DFT results

Task: estimate the G₀W₀@r²SCAN, before the exciton result for α-quartz SiO2 [P3221].
Answer: theoretical Eg (G0W0, no excitonic correction) 9.75 eV

Measurements on CO2 (solid, Pa-3) find a density of 1.562 g/cm³ (194.65 K, dry ice).
Q: What does optB86b-vdW give for CO2-III [Cmce]?
A: The volumetric mass density is 1.67 g cm⁻³ and the energy above the lowest-energy combination of other phases is 6 meV atom⁻¹.

Q: What does r²SCAN+rVV10 give for monoclinic AlGe5Bi2 [Pm]?
A: The V/N is 25.7 Å³ per atom.

Measurements on Lu2CdS4 (Fd-3m) find a band gap of 2.5 eV (powder, 300 K, optical).
Q: What does HSE06 give for Lu2CdS4 [I-42d]?
A: The theoretical minimum vertical gap between the valence and conduction bands is 2.85 eV.